Computed values

Crystal & Space group & expt. & Functional & Longitudinal sound speed cl [km s⁻¹] & Transverse speed of sound [km s⁻¹] & Debye temperature [K] \\
\hline
half-Heusler SnNiTi & - & Debye temperature 417 K (calorimetric, low-temperature specific heat) & rev-vdW-DF2 & 5.55 & 3.10 & 398 \\
TaKO3 & Pm-3m, No. 221 & Debye temperature 311 K (single crystal) & revTPSS & 7.32 & 4.31 & 602 \\
rock salt EuTe & - & Debye temperature 189 K (NaCl type, from elastic constants) & BLYP & 3.05 & 1.86 & 180 \\
chalcopyrite ZnGeAs2 & I-42d & transverse speed of sound 2.73 km/s, Debye temperature 263 K (from elastic constants) & r2SCAN+D3 & 4.96 & 2.88 & 336 \\
PbMg2 & Fm-3m, No. 225 & Debye temperature 274 K & optB86b-vdW & 3.67 & 2.19 & 240 \\
chalcopyrite CuInSe2 & I-42d & longitudinal speed of sound 4.143 km/s (polycrystal, 295 K, ultrasonic pulse-echo), transverse speed of sound 2.1 km/s (diamond-like, literature experiment), Debye temperature 221.9 K (chalcopyrite) & vdW-DF-cx & 3.92 & 1.90 & 216 \\
YbB6 & Pm-3m, No. 221 & Debye temperature 265 K (298 K, from elastic constants, derived from measured elastic constants) & r2SCAN & 7.02 & 3.97 & 561 \\
α-Al2O3 & R-3c, No. 167 & longitudinal speed of sound 11.1 km/s (sapphire, single crystal), transverse speed of sound 6.37 km/s (corundum, isotropic polycrystalline average), Debye temperature 1025.7 K (α-Al2O3 (trigonal), single crystal, 300 K, from elastic constants, from Hill average moduli, resonance) & r2SCAN+D4 & 11.0 & 6.47 & 1046 \\
cubic perovskite IrBaO3 & - & IrBaO3 (3C): Debye temperature 335 K (calorimetric, low-temperature specific heat) & LAK & 5.27 & 2.70 & 376 \\
FeTi & Pm-3m, No. 221 & Debye temperature 529 K (CsCl type, Mossbauer lattice temperature from 78-295 K slope, bare Fe atom mass assumed, 57Fe Mossbauer recoil-free fraction) & r2SCAN & 7.31 & 4.15 & 585 \\
NiTa2O6 & P42/mnm & - & r2SCAN+D4 & 6.32 & 3.35 & 487 \\
Au & - & longitudinal speed of sound 3240 m/s (293 K, hard-drawn), transverse speed of sound 1200 m/s (293 K, hard-drawn), Debye temperature 170 K (approximate) & optB86b-vdW & 3.15 & 1.06 & 137 \\